Computed values

Task: estimate the r2SCAN+U, with Eu²⁺ and U = 5 eV result for Eu(OCN)2 (Fdd2).
Answer: bottom of the unoccupied 4f states (r2SCAN+U) 13.2 eV and r2SCAN+U energy of the highest occupied 4f state 2.4 eV

Task: estimate the r2SCAN meta-GGA result for L12 YPt3 (Pm-3m).
Answer: formation energy -1.06 eV atom⁻¹
In experiments on it, the formation enthalpy is -347.6 kJ/mol (direct synthesis calorimetry).

Task: estimate the GGA-PBE result for SrPo (Fm-3m).
Answer: computed smallest direct gap 1.61 eV

Task: estimate the r2SCAN meta-GGA result for Sc3In (Pm-3m).
Answer: K0 66 GPa

Q: What does r2SCAN meta-GGA give for Ag1 N1 O3 (P6_3/m)?
A: The volume is 12.7 Å³ per atom.
Measurements on Ag1 N1 O3 (Pbca) find a volume of 12.97 Å³/atom (diffraction).

Task: estimate the r2SCAN meta-GGA result for L12 Mg3In (Pm-3m).
Answer: modulus of rigidity (G) 24 GPa and Young's modulus of elasticity 60 GPa

Task: estimate the GGA-PBE result for Be6 Ca1 (Pm-3m).
Answer: volumetric mass density 1.33 g/cm3, formation energy ΔEcp relative to the most competing phases 903 meV/atom, atomisation energy per atom 2.66 eV atom⁻¹ and Fermi-level density of states 0.57 per eV per atom

Q: What does r2SCAN meta-GGA give for Mg1 Mn1 Na2 Se4 (P2_1/m) (remark: the magnetic order is undecided)?
A: The maximum atomic magnetic moment μ_max is 3.49 μB, the magnetization is 0.21 T, the absolute value of the spin polarization at EF is 73 % and the energy change from FM to the most stable non-FM ordering is 0.0 meV per magnetic atom.

Q: What does r2SCAN meta-GGA give for LuTaO4 (P4/nbm)?
A: The volumetric mass density is 9.97 g/cm3 and the atomisation energy per atom is 7.45 eV atom⁻¹.
Experimentally, LuTaO4 (phase not stated) has a density of 9.75 g/cm³.

Q: What does r2SCAN meta-GGA give for Cu1 K3 Li2 Se3 (P-4m2)?
A: The formation energy is -1.19 eV atom⁻¹.

Q: What does r2SCAN meta-GGA give for Co2 Cu1 O4 (P2/m)?
A: The volume is 10.9 Å³ per atom.

Task: estimate the r2SCAN meta-GGA result for Li5 S3 (I4/mmm).
Answer: volumetric mass density 1.64 g/cm3 and atomisation energy per atom 3.46 eV atom⁻¹

Q: What does r2SCAN+rVV10 give for PrSbTe (P4/nmm) (remark: 4f moments left out)?
A: The total magnetic moment per atom is 0.00 Bohr magnetons per atom.

Task: estimate the r2SCAN+rVV10 result for AuSbTe (P-3m1).
Answer: formation energy -0.05 eV atom⁻¹

Task: estimate the HSE06 hybrid DFT result for CsCl-type AgBr.
Answer: volume 23.1 Å³ per atom
Experimentally, AgBr (Fm-3m) has a volume of 24.07 Å³/atom (diffraction).

Q: What does the free ion's multiplets give for Hg1 Pt4 Tm1 (F-43m)?
A: The effective magnetic moment of the free f ion at 300 K is 7.6 μB.

Q: What does r2SCAN+U give for Al1 Cr1 O6 V2 (R3)?
A: The maximum atomic magnetic moment μ_max is 2.41 μB, the magnetization is 0.00 T and the energy change from FM to the most stable non-FM ordering is -11 meV per magnetic atom.

Q: What does r2SCAN meta-GGA give for Ce1 Ge2 Mn2 N1 (P4/mmm)?
A: The total magnetic moment per atom is 1.26 Bohr magnetons per atom.

Task: estimate the r2SCAN+rVV10 result for K2ReI2Cl4 (I4/m).
Answer: volumetric mass density 4.00 g/cm3, formation energy ΔEcp relative to the most competing phases 17 meV/atom and atomisation energy per atom 3.34 eV atom⁻¹

Q: What does r2SCAN meta-GGA give for Au2 Bi1 Ga2 (P6_3/mmc)?
A: The volumetric mass density is 11.26 g/cm3, the formation energy ΔEcp relative to the most competing phases is 46 meV/atom, the atomisation energy per atom is 3.09 eV atom⁻¹ and the Fermi-level density of states is 0.35 per eV per atom.

Q: What does r2SCAN0 give for Cl6 Fr2 K1 Y1 (C2/m)?
A: The computed smallest direct gap is 7.50 eV, the volumetric mass density is 3.71 g/cm3 and the formation energy ΔEcp relative to the most competing phases is -29 meV/atom.

Q: What does PBE+MBD give for B1 F3 (P4_12_12) (scheme: MBD, parts: molecules)?
A: The PBE+MBD volume per atom is 14.87 Å³ per atom and the lattice energy (PBE+MBD) is 24.6 kJ/mol.
Experimentally, B1 F3 (P-1) has a volume of 14.54 Å³/atom (diffraction).

Q: What does GGA-PBE give for La1 Zn2 (P6/mmm)?
A: The K0 is 51 GPa.

Q: What does r2SCAN+rVV10 give for O1 Ti1 (Fm-3m)?
A: The volume is 9.8 Å³ per atom.
In experiments on it, the volume is 9.11 Å³/atom (diffraction).